formula & space group & system & functional & calculated widest band gap in the vicinity of the Fermi level [eV] & calculated electronic gap between occupied and empty levels [eV] & total spin magnetic moment of the cell [μ_B] & largest single-site spin moment (m$_{max}$) [μ_B] & experimental value \\
\hline
beta-MgMoO4 & C2/m & Ta substituting for Mo (site 2 of 2), 1 in 4 & DFT-HSE06 & 3.535 & 1.367 & 1 & 0.423 & undoped MgMoO4 (C2/m): band gap 4.97 eV (single crystal, optical absorption edge) \\